Calculated properties

| crystal | space group | system | method | result | measured |
|---|---|---|---|---|---|
| CoF2 | P42/mnm | - | MACE-MPA-0 (machine-learned potential) | mean atomic volume 12.4 Å³ per atom | volume 11.68 Å³/atom (diffraction) |
| CaCuP | P63/mmc | Mg substituting for Cu, 1 in 8 | DFT-PBEsol | near-Fermi-level density of states (DOS, window half-width ≈ 0.4 eV) 0.333 states/eV per atom | - |
| ordered Sn₀.₅Ge₀.₅S₂ | #10 | two-dimensional structure, thickness of 2 layers | r2SCAN+rVV10 | electron affinity (EA) 5.65 eV | - |
| β-LiAsSe₂ | - | - | DFT-PBEsol | lattice parameter a 12.23 Å; cell parameter along the b axis 5.384 Å; cell length c 5.476 Å; mass per unit volume 4.812 g/cm3; ⟨dNN⟩ 2.470 Å; interaxial angle β in the conventional cell 113.4 ° | - |